| formula | symmetry | system | method | result | lab value |
|---|---|---|---|---|---|
| KNa<sub>3</sub>InBr<sub>5</sub> | I4mm | - | r²SCAN+rVV10 | energy of formation -1.58 eV per atom | - |
| Ca4In2N | Cmmm | - | GGA-PBEsol | logarithmic mean energy of the phonons that couple 12.4 meV; product of λ and the phonons' mean square energy 70 meV² | - |
| Sr<sub>2</sub>AgReO<sub>6</sub> | P2<sub>1</sub>/c | temperature: 300 | Boltzmann equation in PET-OMAD, on a structure that the potential relaxed and DFT didn't | mean lattice thermal conductivity at 300 K by the Boltzmann equation in a learned potential 1.54 W/(m K); lattice thermal conductivity in its best direction at 300 K by the Boltzmann equation in a learned potential 1.80 W/(m K); lattice thermal conductivity in its worst direction at 300 K by the Boltzmann equation in a learned potential 1.36 W/(m K); ratio of the best direction's lattice thermal conductivity to the worst's at 300 K by the Boltzmann equation in a learned potential 1.32; mean lattice thermal conductivity with one isotope of each element at 300 K by the Boltzmann equation in a learned potential 1.54 W/(m K); mean width of the phonons, as a share of their frequency, at 300 K by the Boltzmann equation in a learned potential 4.9 % | - |
| Pb(HCO<sub>2</sub>)(OH) | P-1 | - | r²SCAN | static permittivity 11.9 | - |
| beta′-AgZn | - | - | r²SCAN | net moment 0.00 μB per atom | - |
| La3Te4 | I-43d | - | r²SCAN | volume 32.8 Å³ per atom | volume 31.79 Å³/atom (diffraction) |
| KBeAs | P6<sub>3</sub>/mmc | - | r²SCAN+rVV10 | lowest optical vibration at Γ 65 cm⁻¹; highest vibration at Γ, with the longitudinal shift 585 cm⁻¹ | - |
| cubic germanium selenide | - | - | HSE | calculated band gap 0.09 eV | GeSe (orthorhombic): band gap 1.2 eV (approximate value) |
| PdAs2 | Pnnm | - | r²SCAN | volume 18.8 Å³ per atom | PdAs2 (Pa-3): volume 17.87 Å³/atom (diffraction) |
| Be<sub>7</sub>NbO<sub>9</sub>F | C2 | - | r²SCAN | energy of formation -2.98 eV per atom | - |
| H<sub>3</sub>SI | R3m | - | r²SCAN | calculated band gap 4.18 eV | - |
| K<sub>7</sub>TaAs<sub>4</sub> | Pmn2<sub>1</sub> | - | HSE | calculated least direct gap 1.88 eV; calculated band gap with spin-orbit coupling 1.86 eV | band gap 1.8 eV |